Simulation summary

With DFT (PBEsol), we obtain for intermetallic YAg (Pm-3m, #221) a C44 of 38.44 GPa, a ν (Hill average) of 0.310, a polycrystalline longitudinal sound velocity of 4.084 km s⁻¹, a polycrystalline transverse sound velocity of 2.141 km s⁻¹ and a Debye temperature from elastic constants of 250.7 K. Experiment gives YAg (Pm-3m) a C44 of 37.2 GPa (300 K, experiment quoted from Morris et al. 2004). With DFT (PBEsol), we obtain for AlBNAs (R3m) (-1% biaxial strain in the (0001) plane) a C44 of 69.24 GPa, an energy relative to the unstrained structure of 3.210 meV per atom, a ⟨σ<sub>∥</sub>⟩ (tension positive) of -4.130 GPa, a ν (Hill average) of 0.237, a polycrystalline longitudinal sound velocity of 8.371 km s⁻¹ and a polycrystalline transverse sound velocity of 4.913 km s⁻¹.